DFT results

NiAs-type TiS by rVV10 (remark: doubtful: it includes the strain energy of another functional's geometry) -> ΔHf -1.47 eV/atom; vs measured: formation enthalpy -269.8 kJ/mol (thermochemical tables of Kubaschewski et al.)
TaP (I4₁md, #109), -0.8% uniaxial strain parallel to [100] by DFT-PBEsol -> energy difference ΔE with respect to the unstrained lattice 0.835 meV atom⁻¹, uniaxial tensile stress (negative in compression) -2.063 GPa
CuO (P4₂/mmc, #131), biaxially strained by -2.25% in the (001) plane by DFT-PBE -> N(E) within ~0.2 eV of EF 0.566 states/eV per atom, mean magnitude of the group velocity on the Fermi surface 2.944 10⁵ m/s, energy difference ΔE with respect to the unstrained lattice 8.128 meV atom⁻¹, mean in-plane stress (negative in compression) -4.290 GPa
3R-WS2 (R3m), +1.6% uniaxial strain along [11-20] by GFN1-xTB (tight binding) -> cell volume per atom 17.1 Å³ per atom; vs measured: unstrained WS2 (R3m): volume 17.74 Å³/atom (diffraction)
B1 KI by DFT-r2SCAN -> directional harmonic mean hole mass ⟨1/mh*⟩⁻¹ 1.106 m_e, m.p. 864.9 K; vs measured: melting point 685 °C
ScSb3Se3Te3 (Cm) by PBE+D3(BJ) -> cell volume per atom 28.5 Å³ per atom
orthorhombic CaCl2 (Pnnm), +2% biaxial strain in the (100) plane by DFT-PBEsol -> cell volume per atom 27.6 Å³ per atom; vs measured: unstrained CaCl2 (Pnnm): volume 28.09 Å³/atom (diffraction)
CSi₇ (I4̄2m, #121) by DFT-PBEsol -> cell volume per atom 17.1 Å³ per atom
Ba₂FeNbO₆ (P4/mmm, #123) by PET-OMat-S (machine-learned potential) (remark: not the ground state) -> G_VRH 87.40 GPa, VRH Young's modulus 216.7 GPa, c11 273.3 GPa, c12 88.94 GPa, c13 86.33 GPa, c33 195.3 GPa
cubic CsGeI₃ by DFT-PBEsol -> G_VRH 12.96 GPa, VRH Young's modulus 32.40 GPa, c11 48.68 GPa, c12 8.07 GPa, c44 9.52 GPa
Zn₂GeSiN₄ (Pc, #7), -1% uniaxial strain parallel to [001] by DFT (LDA) -> calculated bandgap energy 2.64 eV
LiBiHf₂O₆ (C2/m, #12) by PW91 (remark: doubtful: it includes the strain energy of another functional's geometry) -> ΔHf -2.56 eV/atom
Ba₂BiVO₆ (P4/mmm, #123) by CHGNet 0.3.0 (machine-learned potential) (remark: without LO-TO splitting) -> highest Γ-point phonon frequency 659 cm^-1
Sn₂SSe (R3̄m, #166) by optB88-vdW -> cell volume per atom 27.4 Å³ per atom
SnBi₂S₂Te₂ (I4̄m2, #119) by DFT-PBE -> a-axis lattice constant 6.136 Å, cell length c 11.34 Å, density 6.656 g/cm^3, nearest-neighbor distance averaged over all atoms 2.939 Å
Sc₂CO (R3̄m, #166), biaxially strained by -0.8% in the (0001) plane by DFT-r2SCAN -> a-axis lattice constant 3.217 Å, cell length c 15.94 Å, density 4.112 g/cm^3, nearest-neighbor distance averaged over all atoms 2.267 Å, minimum distance from O to its nearest neighbors 2.317 Å, largest O–ligand distance in the first coordination shell 2.317 Å
MnCu₃ (Cmmm, #65) by TPSS (remark: not the ground state; doubtful: it includes the strain energy of another functional's geometry) -> ΔHf 0.12 eV/atom
AsF5 (I4/m), -1.6% biaxial strain in the (001) plane by DFT (LDA) -> energy difference ΔE with respect to the unstrained lattice 0.654 meV atom⁻¹, mean in-plane stress (negative in compression) -0.593 GPa
NaSbO3 (Pm-3m) by DFT-PBE -> cell volume per atom 12.4 Å³ per atom; vs measured: NaSbO3 (R-3): volume 12.92 Å³/atom (diffraction)
InBNAs (R3m, #160) by DFT-PBEsol -> ΔHf -0.13 eV/atom
HfTiO₄ (Pmmm, #47), +1.5% uniaxial strain parallel to [010] by rSCAN -> calculated bandgap energy 2.25 eV; vs measured: HfTiO4 (orthorhombic, Pbcn): optical gap 3.42 eV (film, annealed, indirect allowed transition, XPS Hf:Ti 0.38:0.62, optical absorption)
PbSnSTe (Pmm2, #25), biaxially strained by +0.5% in the (001) plane by DFT (LDA) -> largest S–ligand distance in the first coordination shell 3.057 Å, relative change in the (001) interplanar spacing -0.414 %
SbTaC₂ (P6₃mc, #186) by PET-MAD-S 1.6 (machine-learned potential) (remark: doubtful: it relaxed to a cell whose proportions differ from the given one's by over 8%; without LO-TO splitting) -> highest Γ-point phonon frequency 753 cm^-1
Hf₃Nb₃Al₂C₄ (P3m1, #156), under 2 GPa by DFT-r2SCAN -> N(E) within ~0.4 eV of EF 0.302 states/eV per atom
PbTi₂SiO₈ (P3m1, #156), under 3 GPa by DFT-PBEsol -> volumetric strain -2.993 %
zinc-blende HgS by HSE03 -> calculated bandgap energy 0.20 eV; vs measured: HgS (F-43m): optical gap 0.54 eV (film, absorption edge from transmission and reflection)
Au (Im3̄m, #229) by SCAN -> cell volume per atom 17.1 Å³ per atom; vs measured: Au (Fm-3m): volume 16.88 Å³/atom (293 K, diffraction)
Cs₆ZnSnS₆ (Cm, #8) by DFT-r2SCAN (remark: doubtful: it includes the strain energy of another functional's geometry) -> ΔHf -1.24 eV/atom
Sc₂BiFeO₆ (Cm, #8), biaxially strained by +2% in the (001) plane by DFT-PBEsol -> cell volume per atom 17.5 Å³ per atom
FeGeSi (Fmmm, #69) by DFT-PBEsol -> N(E) within ~0.4 eV of EF 0.465 states/eV per atom, highest spin moment of any atom 1.106 Bohr magnetons
CuInF₄ (Cmmm, #65), shear strain of +5.4% between the [010] and [100] directions by PBE+U -> highest spin moment of any atom 0.131 Bohr magnetons
YScInAlO6 (R3), -1.5% uniaxial strain along [1-100] by DFT-HSE06 -> calculated bandgap energy 5.34 eV